First-principles data

Within r2SCAN, BaS (Pm-3m) is found to have an energy relative to the rocksalt structure of 189.7 meV/atom. Within WC, MnCr₂S₄ (C2/m, monoclinic) (under uniaxial strain of +2.4% in the [010] direction) is found to have a largest spin moment on one atom of 3.763 μB. When unstrained MnCr2S4 (Fd-3m) is measured, the ordered moment is 4.7 μB (powder, for Mn, 4.2 K, neutron diffraction). ordered Ge₀.₈₇₅Sn₀.₁₂₅ (P3m1, trigonal) ((0001) biaxial strain, ε = +2%) was studied in r2SCAN+rVV10, where its volume equals 24.9 Å³/atom. Within PBE+D3(BJ), Ti5S7Se3 (P3m1) is found to have a formation energy of -1.34 eV/atom. MgCdZn2S4 (P3m1) (+0.75% uniaxial strain along [11-20]) was studied in SevenNet-l3i5 (machine-learned potential), where its energy relative to the unstrained cell equals 0.234 meV/atom and its uniaxial stress, positive in tension equals 0.445 GPa. InBPSb (P3m1) was studied in LAK, where its calculated band gap equals 0.71 eV. Within SevenNet-l3i5 (machine-learned potential), α-TiO (C2/m, monoclinic) ((001) biaxial strain, ε = +2%) is found to have a volume of 11.1 Å³/atom. Experimentally, unstrained TiO (C2/m) has a volume of 10.80 Å³/atom (diffraction). LiMg (P6̄m2, hexagonal) ((101̄0) biaxial strain, ε = +1.5%) was studied in CHGNet 0.3.0 (machine-learned potential), where its volume equals 21.5 Å³/atom. Within PBEsol, a sheet of TiBr3 is found to have a lattice constant a of 6.264 Å, a mean distance to the nearest neighbour of 2.554 Å, a height between the outermost atoms of 2.997 Å, a shortest distance from Br to its first shell of neighbours of 2.554 Å and a longest distance from Br to its first shell of neighbours of 2.554 Å. Within PBE, Cd₂BiTaO₆ (R3̄, rhombohedral) ((0001) biaxial strain, ε = -1%) (remark: doubtful) is found to have a hole mass (harmonic mean over directions) of 0.703 m_e. Within rSCAN, TaV₃Si₃Ge (Pm, monoclinic) (remark: doubtful: it includes the strain energy of another functional's geometry) is found to have a formation energy of -0.25 eV/atom. Within PBE, Li₂AuSn (F4̄3m, cubic) (using the Li₂AuGe cell parameters) is found to have a lowest optical phonon at the zone centre (negative if imaginary) of 153.2 cm⁻¹. NbSnS₄ (C2/m, monoclinic) was studied in PBEsol, where its density of states within about 0.2 eV of the Fermi level equals 0.414 states/eV per atom. Ga₃PAsSb (Imm2, orthorhombic) ((001) biaxial strain, ε = +0.5%) was studied in GLLB-SC, where its calculated band gap equals 0.73 eV. Within rev-vdW-DF2, B1 ZnS (remark: doubtful) is found to have a density of states within about 0.2 eV of the Fermi level of 0.133 states/eV per atom. Ge2Sb2S5 (P-3m1) was studied in LDA, where its formation energy equals -0.39 eV/atom. Within PBEsol, TiCo (Pm3̄m, cubic) (-4.5% equibiaxial strain in (001), other strain components zero) (remark: not the ground state) is found to have a mean distance to the nearest neighbour of 2.468 Å, a shortest distance from Ti to its first shell of neighbours of 2.468 Å and a longest distance from Ti to its first shell of neighbours of 2.468 Å. Within PBE, an ultrathin sheet of TiReS₄ is found to have a work function of 5.87 eV. Within SevenNet-0 (machine-learned potential), Ti3WGe8 (Amm2) (remark: doubtful: it relaxed to a cell whose proportions differ from the given one's by over 8%) is found to have a lowest optical phonon at the zone centre (negative if imaginary) of 37.64 cm⁻¹. DyMnSi (Pnma) was studied in PBE, where its largest spin moment on one atom equals 4.702 μB. In experiments on DyMnSi (Pnma), the ordered moment is 9.1 μB (for Dy, give or take 0.2, at 2 K, by neutron diffraction, on a powder). Within PET-OMat-S (machine-learned potential), YNi₂Ga₂C (I4/mmm, tetragonal) is found to have a volume of 15.3 Å³/atom. Within MACE-MPA-0 (machine-learned potential), Pd₃AgAuIn (P3m1, trigonal) is found to have a lowest optical phonon at the zone centre (negative if imaginary) of 61.82 cm⁻¹. AlN (P63/mmc) (at 1.5 GPa) was studied in mBJ, where its calculated band gap equals 3.04 eV. Experimentally, AlN (adamantine, P63mc) at ambient pressure has a band gap of 6.2 eV (300 K). Within PET-OMAD-S (machine-learned potential), Fe₂Si₃ (P4̄c2, tetragonal) ((001) biaxial strain, ε = +0.75%) is found to have a volume of 11.8 Å³/atom. LiCuH₂ (P4/mmm, tetragonal) was studied in optB88-vdW, where its volume equals 7.5 Å³/atom. TiSeTe (P-3m1) (-1% biaxial strain in the (0001) plane) was studied in PBE+D3(BJ), where its strain normal to the (0001) plane equals 1.117 %. HfTi₃V₂N₆ (Pmm2, orthorhombic) was studied in LDA, where its formation energy equals -2.12 eV/atom. Al₇Te₁₀ (R32, rhombohedral) ((101̄0) biaxial strain, ε = -0.5%) was studied in LDA (remark: doubtful: the k-points may have missed a band edge, or a crossing of bands), where its mean electron effective mass equals 0.61 m_e. Y₂Ni₈GaAl (Cmmm, orthorhombic) (+1% equibiaxial strain in (010), other strain components zero) was studied in PET-OMat-S (machine-learned potential), where its energy relative to the unstrained cell equals 2.904 meV/atom and its mean in-plane stress, positive in tension equals 3.204 GPa. Sn4As3 (R-3m) was studied in MS2 (remark: doubtful), where its density of states within about 0.2 eV of the Fermi level equals 0.321 states/eV per atom. rhombohedral BaTiO₃ (R3m, rhombohedral) was studied in PBEsol, where its lowest optical phonon at the zone centre (negative if imaginary) equals 163.8 cm⁻¹, its mean electronic relative permittivity equals 6.072 and its long-wavelength refractive index (mean over directions) equals 2.464. Measurements on BaTiO3 (P4mm) find an electronic permittivity of 5.76 (approximate, square of visible refractive index 2.4) and a refractive index of 2.4 (average index). TiW (Pm3̄m, cubic) ([111] axis strained by +2.4%, remaining dimensions unchanged) was studied in r2SCAN (remark: without LO-TO splitting), where its highest zone-center phonon frequency equals 241 cm-1.